Computed values

DFT-PBEsol predicts that hexagonal W2MoN3 in P-6m2, no. 187 has a cell volume per atom of 10.1 Å³ per atom. In the lab, unstrained ZnIn2Se4 (I-4) shows a volume of 26.60 Å³/atom (diffraction). PET-MAD-S 1.6 (machine-learned potential) predicts that ZnIn2Se4 in Aem2 (+2.4% biaxial strain in the (001) plane) has a cell volume per atom of 28.0 Å³ per atom. MACE-MPA-0 (machine-learned potential) predicts that tetragonal KLa2TaO6 in P4mm, no. 99 has a cell volume per atom of 15.7 Å³ per atom. When SrVO3 (Pm-3m) is measured, the volume is 11.32 Å³/atom (diffraction). DFT-PBEsol predicts that cubic perovskite SrVO3 has a cell volume per atom of 11.1 Å³ per atom. MACE-MPA-0 (machine-learned potential) predicts that orthorhombic SnSiS4 in Fmm2, no. 42 has a cell volume per atom of 29.8 Å³ per atom. PBE+U predicts that GdPt9Cd2 in P4/mbm has a cell volume per atom of 18.1 Å³ per atom. PET-MAD-S 1.6+D3(BJ) (machine-learned potential) predicts that trigonal Ga8Te2Se3S3 in P3m1, no. 156 has a cell volume per atom of 24.6 Å³ per atom. PBE+D3(BJ) predicts that trigonal Ag2MnSiO4 in P-3m1, no. 164 has a cell volume per atom of 12.8 Å³ per atom. PET-OMAD-S (machine-learned potential) gives La2ScAlO6 in P4/mmm a cell volume per atom of 12.2 Å³ per atom. DFT (LDA) gives trigonal HfZrS4 in P-3m1, no. 164 a cell volume per atom of 20.9 Å³ per atom. DFT-PBE gives tetragonal PbTi2SnO6 in P4/mmm, no. 123 (at 1.5 GPa) a cell volume per atom of 12.2 Å³ per atom. When InN (P63mc) is measured, the volume is 15.39 Å³/atom (diffraction). DFT (r2SCAN) predicts that wurtzite InN in P63mc has a cell volume per atom of 15.6 Å³ per atom. DFT (r2SCAN) predicts that Pb2NbSnO6 in P4/mmm has a cell volume per atom of 13.6 Å³ per atom. DFT (r2SCAN) predicts that monoclinic Pb10S9Se in C2/m, no. 12 (+1.5% uniaxial strain along [001]) has a cell volume per atom of 27.1 Å³ per atom. In experiments on GaP (F-43m), the volume is 20.24 Å³/atom (diffraction). DFT (r2SCAN) predicts that GaP has a cell volume per atom of 20.2 Å³ per atom. MACE-MPA-0 (machine-learned potential) gives rhombohedral AgCuNiSn in R3m, no. 160 (at 5 GPa) a cell volume per atom of 15.0 Å³ per atom. In experiments on ReO3 (Pm-3m), the volume is 13.02 Å³/atom (diffraction). MACE-MPA-0 (machine-learned potential) predicts that cubic ReO3 in Pm-3m (started as Im-3) has a cell volume per atom of 13.6 Å³ per atom. Experiment gives InP (F-43m) a volume of 25.41 Å³/atom (diffraction). DFT-PBEsol predicts that InP has a cell volume per atom of 25.4 Å³ per atom. When PbSnO3 (Fd-3m) is measured, the volume is 15.39 Å³/atom (diffraction). MACE-MPA-0 (machine-learned potential) predicts that cubic perovskite PbSnO3 (started as Pmmm) has a cell volume per atom of 14.0 Å³ per atom. DFT (r2SCAN) predicts that tetragonal Fe5B2Sn in I4/mcm, no. 140 (remark: doubtful) has a cell volume per atom of 11.6 Å³ per atom. PET-OMAD-S (machine-learned potential) gives Zr4CN3 in R-3m (+1.5% biaxial strain in the (10-10) plane) a cell volume per atom of 12.3 Å³ per atom. DFT-PBEsol predicts that tetragonal CaTi2S4 in I41/amd, no. 141 has a cell volume per atom of 18.9 Å³ per atom. MACE-MPA-0 (machine-learned potential) predicts that rhombohedral Nb4WC5 in R-3m, no. 166 has a cell volume per atom of 11.2 Å³ per atom. DFT-PBEsol predicts that Cs2LiAlI6 in P4/mmm has a cell volume per atom of 38.2 Å³ per atom. DFT-PBE gives RuCoPd2Si8 in P2/m a cell volume per atom of 15.1 Å³ per atom. PBE+D3(BJ) gives SbNbSe4 in P-6m2 a cell volume per atom of 23.1 Å³ per atom. PET-OMat-S (machine-learned potential) predicts that orthorhombic Ni6GaBi in Pmm2, no. 25 (+1.5% biaxial strain in the (010) plane) has a cell volume per atom of 12.8 Å³ per atom. GFN1-xTB (tight binding) predicts that zinc-blende AlP in F-43m has a cell volume per atom of 21.5 Å³ per atom. Experimentally, Y2O3 (Ia-3) has a volume of 14.87 Å³/atom (diffraction). CHGNet 0.3.0 (machine-learned potential) gives A-type Y2O3 in P-3m1, no. 164 a cell volume per atom of 13.9 Å³ per atom. PET-MAD-S 1.6 (machine-learned potential) predicts that tetragonal Co2NI in P-4m2, no. 115 has a cell volume per atom of 15.9 Å³ per atom. As measured, unstrained SiO2 (Cc) has a volume of 14.74 Å³/atom (diffraction). non-SCC DFTB (tight binding) gives monoclinic SiO2 in Cc, no. 9 (-3.6% uniaxial strain along [010]) a cell volume per atom of 13.7 Å³ per atom. In the lab, Zr3Ni3Sb4 (I-43d) at ambient pressure shows a volume of 18.60 Å³/atom (295 K, diffraction). DFT-PBEsol predicts that Zr3Ni3Sb4 in I-43d (at 5 GPa) has a cell volume per atom of 17.7 Å³ per atom.